Simulation summary

At the DFT-PBEsol level, cubic CoAl2O4 (cobalt aluminate) (Fd-3m) (+3.6% (001) biaxial strain) shows a minimum optical phonon frequency ω_min at the Γ point (imaginary modes negative) of 172.7 1/cm.
According to DFT-PBE, hexagonal ordered PdSe0.5Te0.5 (P-6m2) has a minimum optical phonon frequency ω_min at the Γ point (imaginary modes negative) of 75.42 1/cm.
At the DFT-PBEsol level, cuprite copper(I) oxide shows a minimum optical phonon frequency ω_min at the Γ point (imaginary modes negative) of 60.55 1/cm.
At the PET-OMAD-S (machine-learned potential) level, γ-CuTi-type ZrAg (-1.5% (100) biaxial strain) shows a minimum optical phonon frequency ω_min at the Γ point (imaginary modes negative) of 126.0 1/cm.
At the PET-OMat-S (machine-learned potential) level, PbZrTe3 (P63/mmc) shows a minimum optical phonon frequency ω_min at the Γ point (imaginary modes negative) of -82.27 1/cm.
When PbZr0.5Ti0.5O3 (alloy, P4mm) is measured, the refractive index is 2.54 (film, ellipsometry at 633 nm). When PbZr0.5Ti0.5O3 (perovskite, P4mm) is measured, the electronic permittivity is 5.64 (film, spectroscopic ellipsometry). At the DFT-PBEsol level, rhombohedral Pb2ZrTiO6 (PZT 50/50) (R3m) shows a minimum optical phonon frequency ω_min at the Γ point (imaginary modes negative) of -67.20 1/cm, a direction-averaged optical dielectric constant of 6.916, a mean long-wavelength refractive index of 2.630 and a double refraction (ne − no) of -0.094.
At the MACE-MPA-0 (machine-learned potential) level, orthorhombic Ni3Au3Sn2 intermetallic (Pmm2) shows a minimum optical phonon frequency ω_min at the Γ point (imaginary modes negative) of 22.25 1/cm.
According to PET-OMAD-S+D3(BJ) (machine-learned potential), wurtzite gallium antimonide (P6_3mc) ((0001) in-plane biaxial strain of +1%, no out-of-plane cell relaxation) has a minimum optical phonon frequency ω_min at the Γ point (imaginary modes negative) of 37.98 1/cm.
At the SevenNet-l3i5 (machine-learned potential) level, trigonal MnZnOS (P3m1) (uniaxial [0001] strain of -2.25%, laterally clamped) shows a minimum optical phonon frequency ω_min at the Γ point (imaginary modes negative) of 77.18 1/cm.
According to PET-OMat-S (machine-learned potential), tetragonal TiWRuCo intermetallic (P4mm) has a minimum optical phonon frequency ω_min at the Γ point (imaginary modes negative) of 122.4 1/cm.
At the DFT-PBEsol level, orthorhombic strontium lanthanum niobium oxide Sr2LaNbO6 (Pmm2) shows a minimum optical phonon frequency ω_min at the Γ point (imaginary modes negative) of -51.88 1/cm.
At the DFT-r2SCAN level, cubic YAu2Cd intermetallic (Fm-3m) (with the lattice vectors of YAu2In) shows a minimum optical phonon frequency ω_min at the Γ point (imaginary modes negative) of 62.20 1/cm.